Calculated properties

We ran DFT (PBEsol) on AlIn2GaP3Sb (Pm) (+1.6% biaxial strain in the (001) plane, other dimensions held) and found that its calculated smallest direct gap is 0.306 eV. We ran DFT (LDA) on SnSi6C3Ge4 (Cm) and found that its volume is 15.8 Å³/atom. We ran MACE-MPA-0+D3(BJ) (machine-learned potential) on ZnInPTe (R3m) and found that its energy of formation is -0.28 eV/atom. When PtPbN (P4_2/mmc) is calculated with hybrid DFT (HSE06), the density of states within about 0.2 eV of the Fermi level is 0.248 states/eV per atom. We ran WC on Sn5SSe4 (C2/m) and found that its volume is 25.7 Å³/atom. When Ga5Ni2Ba (Immm) is calculated with hybrid DFT (HSE06), the calculated band gap is 0.00 eV. When cubic stannous telluride (uniaxial [111] strain of +0.5%) is calculated with DFT (LDA), the volume is 31.0 Å³/atom. When unstrained SnTe (Fm-3m) is measured, the volume is 31.55 Å³/atom (diffraction). We ran AM05 on IrLa2Ba (R-3m) and found that its density of states within about 0.2 eV of the Fermi level is 0.906 states/eV per atom. We ran rVV10 on C12H16CdN2S8 (C2/m) ((010) biaxial strain, ε = +0.8%) and found that its mean electron mass is 1.58 m_e. When ordered Al0.5Ga1.5O3 (R3) is calculated with GW (G₀W₀@PBE), the calculated smallest direct gap is 5.602 eV. Measurements on Al0.5Ga1.5O3 (alloy, monoclinic beta, C2/m) find a band gap of 5.15 eV (film, XPS energy loss onset). We ran hybrid DFT (HSE06) on CsSrCaO6I (R3) and found that its calculated smallest direct gap is 4.561 eV and its hole mass (harmonic mean over directions) is 3.476 m_e. When C10H8Br2F2Sb2Pt (P-1) is calculated with rVV10, the calculated smallest direct gap is 0.290 eV. When PbMnF6 (P-1) (with the lattice vectors of MnSnF6) is calculated with DFT (r2SCAN), the bulk modulus is 18 GPa. When Ti2Te3 (R-3) ((10-10) biaxial strain, ε = -1.5%) is calculated with DFT (LDA), the density of states within about 0.2 eV of the Fermi level is 0.742 states/eV per atom. We ran DFT (LDA) on C10H6Br6N2O2 (P-1) (remark: doubtful: it includes the strain energy of another functional's geometry) and found that its energy of formation is -0.27 eV/atom. We ran DFT (r2SCAN) on ordered Cd0.8Hg0.2O (C2/m) ((001) plane strained biaxially by +3.6%, remaining dimensions unchanged) and found that its energy relative to the unstrained cell is 29.47 meV/atom and its mean in-plane stress, positive in tension is 9.142 GPa. We ran DFT (LDA) on moly disulfide (MoS2) (R-3m) (with the lattice vectors of NbS2) and found that its density of states within about 0.2 eV of the Fermi level is 0.457 states/eV per atom and its mean Fermi velocity is 2.901 10⁵ m/s. We ran HISS on MgSc5Mn3Ni3 (Imm2) and found that its calculated band gap is 0.00 eV. When WAg4O5 (I4/m) is calculated with PET-OMAD-S (machine-learned potential), the elastic constant C44 is 39.63 GPa, the Poisson's ratio (Hill average) is 0.285, the longitudinal speed of sound in a polycrystal is 3.930 km/s, the transverse speed of sound in a polycrystal is 2.154 km/s and the elastic Debye temperature is 301.1 K. We ran DFT (LDA) on Al9Ag2Cu4 (C2/m) (remark: doubtful: it includes the strain energy of another functional's geometry) and found that its energy relative to the C2 order is 3.371 meV/atom. When AuCaP (I-4m2) is calculated with hybrid DFT (HSE06), the energy of formation is -0.83 eV/atom. We ran r²SCAN+rVV10 on Fe3MnPtNi7 (Pmmm) and found that its volume is 11.5 Å³/atom. We ran hybrid DFT (HSE06) on Ti3VS4Te4 (P3m1) (with the lattice vectors of VSn3S4Te4) and found that its net moment is 0.14 μB/atom. When MgZrTe2 (P63/mmc) is calculated with WC (remark: doubtful), the hole mass (harmonic mean over directions) is 1.091 m_e. We ran hybrid DFT (HSE06) on PdCuAg2K2S4 (Cm) (remark: doubtful: it includes the strain energy of another functional's geometry) and found that its energy of formation is -0.52 eV/atom. We ran vdW-DF-cx on Sn3Cu7Au2 (P3m1) and found that its density of states within about 0.4 eV of the Fermi level is 0.333 states/eV per atom. We ran PET-OMAD-S (machine-learned potential) on ZnMo2C (R-3m) and found that its shear modulus (Hill average) is 72.14 GPa, its Young's modulus (Hill average) is 189.8 GPa, its elastic constant C11 is 287.3 GPa, its elastic constant C12 is 102.4 GPa, its elastic constant C13 is 126.6 GPa and its elastic constant C33 is 258.8 GPa. We ran TM on La2RhCuB2N2 (P-4m2) and found that its energy of formation is -0.99 eV/atom. When FeRe (Pmma) is calculated with RPA@r²SCAN (remark: doubtful: it includes the strain energy of another functional's geometry), the energy of formation is 0.04 eV/atom. We ran MS-PBEl on CoGe (P63/mmc) (started as wurtzite) (remark: doubtful: it includes the strain energy of another functional's geometry) and found that its energy of formation is 0.30 eV/atom. We ran PET-MAD-S 1.6 (machine-learned potential) on Cu7PtAu (Imm2) (+2.4% biaxial strain in the (100) plane) and found that its volume is 13.1 Å³/atom. We ran DFT (PBEsol) on Os3W (Pmmn) and found that its elastic Debye temperature is 449.9 K.